Within rVV10, Zn incorporated on the Bi sublattice (Zn_Bi) (site 3 of 3) in Bi₃InS₆ [Cm, monoclinic] (substitution level 1/9) (remark: doubtful: the moment doesn't fit the electron count, so bands are partly filled on this k-mesh) is found to have a calculated maximum gap around the Fermi energy of 0.807 eV and a calculated E_gap (HOMO-LUMO) of 0.000 eV.
A neutral Ge-on-Sn antisite defect (Ge_Sn) (site 2 of 2) in ordered Sn₀.₂Ge₀.₄Si₀.₄ [Imm2, orthorhombic] (30-site supercell) was studied in r2SCANh, where its calculated maximum gap around the Fermi energy equals 0.718 eV and its calculated E_gap (HOMO-LUMO) equals 0.718 eV.
Within DFT-PBEsol, Sb substituting for Se (next to 1 Cu) in CsLa2CuSe4 [Cmcm] (1 in 16) (remark: doubtful: the moment doesn't fit the electron count, so bands are partly filled on this k-mesh) is found to have a calculated maximum gap around the Fermi energy of 0.567 eV and a calculated E_gap (HOMO-LUMO) of 0.000 eV.
Sb substituting for Bi in K4ZnBi2 [C2221] (1 in 8) was studied in r2SCANh, where its calculated maximum gap around the Fermi energy equals 1.253 eV and its calculated E_gap (HOMO-LUMO) equals 1.253 eV.
In2Ga2P3As [Amm2] was studied in B1WC, where its calculated maximum gap around the Fermi energy equals 1.326 eV and its calculated E_gap (HOMO-LUMO) equals 1.326 eV.
Al incorporated on the Cu sublattice (Al_Cu) in chalcopyrite CuGaS₂ (substitution level 1/10) was studied in hybrid DFT (HSE06), where its calculated maximum gap around the Fermi energy equals 1.806 eV and its calculated E_gap (HOMO-LUMO) equals 0.000 eV. In the lab, undoped CuGaS2 (chalcopyrite, I-42d) shows a band gap of 2.4 eV (300 K).
A neutral In-on-Ga antisite (site 4 of 7) in InGa7TeSe7 [P3m1] (48-atom cell) was studied in HISS, where its calculated maximum gap around the Fermi energy equals 1.242 eV and its calculated E_gap (HOMO-LUMO) equals 1.242 eV.
Cl incorporated on the S sublattice (Cl_S) in BeZnS₂ [P4̄m2, tetragonal] (substitution level 1/16) was studied in HLE16, where its calculated maximum gap around the Fermi energy equals 4.013 eV and its calculated E_gap (HOMO-LUMO) equals 0.000 eV.
Within MS2, Ca₂SnO₄ [Pbam, orthorhombic] is found to have a calculated maximum gap around the Fermi energy of 3.234 eV and a calculated E_gap (HOMO-LUMO) of 3.234 eV. Measurements on it find a band gap of 5.05 eV.
Zn incorporated on the Cu sublattice (Zn_Cu) in BaYCuTe₃ [Cmcm, orthorhombic] (x_Zn = 16.7%) was studied in hybrid DFT (HSE06), where its calculated maximum gap around the Fermi energy equals 1.207 eV and its calculated E_gap (HOMO-LUMO) equals 0.000 eV.
Within DFT (r2SCAN), Te substituting for S (site 3 of 3) in Zr2SnS6 [P-3m1] (1 in 24) is found to have a calculated maximum gap around the Fermi energy of 0.725 eV and a calculated E_gap (HOMO-LUMO) of 0.725 eV.
Ti incorporated on the Sc sublattice (Ti_Sc) (site 2 of 2) in ordered Sc₀.₇₅Al₀.₂₅N [Pmmm, orthorhombic] (substitution level 1/12) was studied in hybrid DFT (HSE06), where its calculated maximum gap around the Fermi energy equals 1.068 eV and its calculated E_gap (HOMO-LUMO) equals 0.000 eV.
A 2D form of InCl₃ was studied in hybrid DFT (HSE06), where its calculated maximum gap around the Fermi energy equals 5.398 eV and its calculated E_gap (HOMO-LUMO) equals 5.398 eV.
Within PBEsol+SOC, Al2TaNbO8 [C2] is found to have a calculated maximum gap around the Fermi energy of 2.786 eV and a calculated E_gap (HOMO-LUMO) of 2.786 eV.
Within hybrid DFT (HSE06), Lu substituting for Ag in chalcopyrite AgGaS2 [I-42d] (1 in 10) is found to have a calculated maximum gap around the Fermi energy of 1.993 eV. Measurements on undoped AgGaS2 (chalcopyrite, I-42d) find a band gap of 2.55 eV.
Cl incorporated on the F sublattice (Cl_F) in HfVF₆ [Fm3̄m, cubic] (x_Cl = 4.17%) was studied in GW (G₀W₀@r2SCAN), where its calculated maximum gap around the Fermi energy equals 4.846 eV and its calculated E_gap (HOMO-LUMO) equals 4.846 eV.
alpha-Zn₃V₂O₈ was studied in hybrid DFT (HSE06), where its calculated maximum gap around the Fermi energy equals 4.327 eV and its calculated E_gap (HOMO-LUMO) equals 4.327 eV. In the lab, Zn3V2O8 (Cmce) shows a band gap of 2.96 eV (powder, UV-vis absorption edge with integrating sphere).
Within hybrid DFT (HSE06), neutral O in an interstitial position (Oᵢ) in KTaN₂ [I4̄2d, tetragonal] (32-site supercell) is found to have a calculated maximum gap around the Fermi energy of 3.737 eV and a calculated E_gap (HOMO-LUMO) of 3.737 eV. Experiment gives undoped KTaN2 (Pbca) a band gap of 2.5 eV (powder, diffuse reflectance).
Ga7PAs6 [Cm] was studied in SOGGA, where its calculated maximum gap around the Fermi energy equals 0.618 eV and its calculated E_gap (HOMO-LUMO) equals 0.618 eV.
A neutral Hg vacancy (V_Hg) (site 2 of 4) in Cd₄Hg₄S₅Te₃ [Pm, monoclinic] (32-site supercell) was studied in hybrid DFT (HSE06), where its calculated maximum gap around the Fermi energy equals 0.274 eV and its calculated E_gap (HOMO-LUMO) equals 0.000 eV.
A neutral H vacancy (V_H) (site 2 of 2) in GdH₂O₂Cl [P2₁/m, monoclinic] (24-site supercell) was studied in hybrid DFT (HSE06), where its calculated maximum gap around the Fermi energy equals 3.777 eV, its calculated E_gap (HOMO-LUMO) equals 2.386 eV, its total spin magnetic moment of the cell equals 29 μ_B and its highest spin moment of any atom equals 6.851 μ_B.
Pb substituting for Si in β-Y2Si2O7 [C2/m] (1 in 6) was studied in hybrid DFT (HSE06), where its calculated maximum gap around the Fermi energy equals 4.749 eV and its calculated E_gap (HOMO-LUMO) equals 4.749 eV.
A neutral Cs-on-Rb antisite defect (Cs_Rb) in CsRbTe₃ [Cc, monoclinic] (30-site supercell) was studied in HISS, where its calculated maximum gap around the Fermi energy equals 1.312 eV and its calculated E_gap (HOMO-LUMO) equals 1.312 eV.
Within mTASK, Br incorporated on the Te sublattice (Br_Te) (site 3 of 3) in Ag₃PTe₄ [Pmn2₁, orthorhombic] (x_Br = 6.25%) is found to have a calculated maximum gap around the Fermi energy of 0.564 eV and a calculated E_gap (HOMO-LUMO) of 0.000 eV.
Within hybrid DFT (HSE06), Sr₄PBiO [I4mm, tetragonal] is found to have a calculated maximum gap around the Fermi energy of 1.689 eV and a calculated E_gap (HOMO-LUMO) of 1.689 eV.
Au incorporated on the Ge sublattice (Au_Ge) in CdGeP₂ chalcopyrite (substitution level 1/10) was studied in r2SCAN+rVV10, where its calculated maximum gap around the Fermi energy equals 0.888 eV and its calculated E_gap (HOMO-LUMO) equals 0.000 eV. In the lab, undoped CdGeP2 (I-42d) shows a band gap of 1.8 eV.
Bi₆O₈S [R3̄, rhombohedral] was studied in DFT-PBEsol, where its calculated maximum gap around the Fermi energy equals 1.876 eV and its calculated E_gap (HOMO-LUMO) equals 1.876 eV.
Within hybrid DFT (HSE06), Sb substituting for Pt in a sheet of MnPt3O8 (1 in 9) (remark: doubtful: the cell may not be fully relaxed) is found to have a calculated maximum gap around the Fermi energy of 0.937 eV, a calculated E_gap (HOMO-LUMO) of 0.635 eV and a highest spin moment of any atom of 3.477 μ_B.
Within GAM, Mg incorporated on the Ag sublattice (Mg_Ag) in Ag₃VS₃Se [R3m, rhombohedral] (substitution level 1/12) (remark: doubtful) is found to have a calculated maximum gap around the Fermi energy of 0.342 eV.
Within hybrid DFT (HSE06), Sr substituting for K (site 1 of 2) in K2ScTlI6 [R3] (1 in 8) is found to have a calculated maximum gap around the Fermi energy of 2.993 eV, a total spin magnetic moment of the cell of 1 μ_B and a highest spin moment of any atom of 0.273 μ_B.
Within r2SCAN0, a neutral La vacancy (V_La) in BaLaNO [Pmc2₁, orthorhombic] (32-site supercell) (remark: doubtful: the run may have ended in a false, metastable or unconverged electronic or spin state) is found to have a calculated maximum gap around the Fermi energy of 0.758 eV and a calculated E_gap (HOMO-LUMO) of 0.000 eV.
A neutral Ge-on-Ca antisite defect (Ge_Ca) in BaCaGeS₄ [P2₁/m, monoclinic] (56-site supercell) was studied in hybrid DFT (HSE06), where its calculated maximum gap around the Fermi energy equals 3.420 eV and its calculated E_gap (HOMO-LUMO) equals 3.420 eV.